Computed values

intermetallic ScZrIn (No. 194) by r²SCAN -> formation energy -0.40 eV per atom
CsP3 (I4/mcm) by TM -> volume 35.6 Å³/atom
UNI (No. 129) by LDA (VWN) -> net magnetic moment μ 0.67 μB per atom
ZnS (zinc sulfide) (No. 156), ε$_{biax}$ = -1% in the (10$\bar{1}$0) plane by r²SCAN -> lowest optical-branch frequency at the BZ center (negative for an imaginary mode) 27.58 cm-1
Al$_{5}$P$_{3}$Sb$_{2}$ (No. 119) by r²SCAN+D4 -> electron effective mass 0.40 m0
HfZr$_{2}$Se$_{3}$S$_{3}$ (No. 1) by HISS -> calculated direct band gap 2.355 eV
Ca$_{3}$SiO (No. 74), ε$_{biax}$ = -1% in the (001) plane by r²SCAN+D3(BJ) -> E(ε) − E(0) 2.018 meV per atom, ⟨σ$_{∥}$⟩ (tension positive) -1.606 GPa
intermetallic Ag$_{4}$Al$_{3}$ (No. 71), ε$_{biax}$ = +1% in the (001) plane by r²SCAN -> volume 16.5 Å³/atom
Ba$_{3}$Sr$_{3}$SSe$_{3}$Te$_{2}$ (No. 8) by EV93 -> hole effective mass m$_{h}$* harmonically averaged over directions 0.558 m0
HgZn2S3 (P63mc) by optB88-vdW -> electron effective mass 0.10 m0
intermetallic LiIr (No. 187) by r²SCAN -> near-Fermi-level density of states (DOS, window half-width ≈ 0.2 eV) 0.617 states/eV per atom, orientationally averaged unscreened plasma frequency 7.192 eV, Drude ħω_p (ab-plane component) 8.801 eV, unscreened plasma frequency along c 0.506 eV, directionally averaged resistivity–mean free path product 7.998 10⁻¹⁶ Ω m², product of resistivity and electron mean free path in the ab plane 5.347 10⁻¹⁶ Ω m²
AgGa$_{5}$S$_{4}$Se$_{4}$ (No. 111) by HSE -> volume 23.8 Å³/atom
GeSe2 (R-3m) by rVV10 -> near-Fermi-level density of states (DOS, window half-width ≈ 0.2 eV) 0.563 states/eV per atom, Fermi velocity averaged over the Fermi surface 4.306 10⁵ m/s
cubic CaFeO$_{3}$ by LDA (VWN) -> near-Fermi-level density of states (DOS, window half-width ≈ 0.2 eV) 0.235 states/eV per atom, degree of spin polarisation around E$_{F}$ -34.89 %, maximum local spin moment 2.585 μ_B; vs measured: CaFeO3 (Pnma): ordered moment = 3.5 μB (for Fe, the larger of two Fe moments, in a spiral model, at 15 K, by neutron diffraction, on a powder)
CaScCu$_{2}$Si$_{2}$ (calcium scandium copper silicide) (No. 164) by HSE12 -> near-Fermi-level density of states (DOS, window half-width ≈ 0.2 eV) 0.308 states/eV per atom, Hill shear modulus 51.06 GPa, VRH-averaged elastic modulus E 126.1 GPa, elastic stiffness constant C$_{11}$ 192.5 GPa, elastic stiffness constant C$_{12}$ 33.35 GPa, elastic stiffness constant C$_{13}$ 51.55 GPa
RbAgSi$_{2}$ (rubidium silver silicide) (No. 123) by r²SCAN+D3(BJ) (remark: doubtful) -> one-third of the trace of the high-frequency dielectric tensor 4.742, directionally averaged long-wavelength refractive index 2.178
Zn$_{2}$Sn$_{2}$Bi$_{3}$As (zinc tin bismuth arsenide) (No. 5) by GGA-PBEsol -> volume 31.5 Å³/atom
FrTl$_{2}$TaO$_{4}$ (francium thallium tantalum oxide) (No. 121) by mBJ -> hole effective mass m$_{h}$* harmonically averaged over directions 0.962 m0
ZnHgTe2 (P3m1), -3% biaxial strain in the (11-20) plane by r²SCAN+SOC -> E(ε) − E(0) 13.18 meV per atom, ⟨σ$_{∥}$⟩ (tension positive) -2.099 GPa
intermetallic Sc$_{4}$PdHg (No. 123) by r²SCAN+rVV10 -> near-Fermi-level density of states (DOS, window half-width ≈ 0.2 eV) 1.335 states/eV per atom
MnFe2Hf3Sb6 (P-31m) by HSE -> formation energy -0.02 eV per atom
intermetallic SrYIr$_{4}$ (No. 216) by r²SCAN -> near-Fermi-level density of states (DOS, window half-width ≈ 0.2 eV) 0.881 states/eV per atom, Hill shear modulus 64.22 GPa, VRH-averaged elastic modulus E 172.9 GPa, elastic stiffness constant C$_{11}$ 257.4 GPa, elastic stiffness constant C$_{12}$ 152.1 GPa, elastic stiffness constant C$_{44}$ 73.35 GPa
intermetallic RhNi$_{2}$Al$_{3}$ (No. 164) by GGA-PBEsol -> intrinsic resistivity at 300 K 10.5 micro-ohm cm
AgCuAl$_{2}$Te$_{4}$ (silver copper aluminum telluride) (No. 82) by r²SCAN -> formation energy -0.43 eV per atom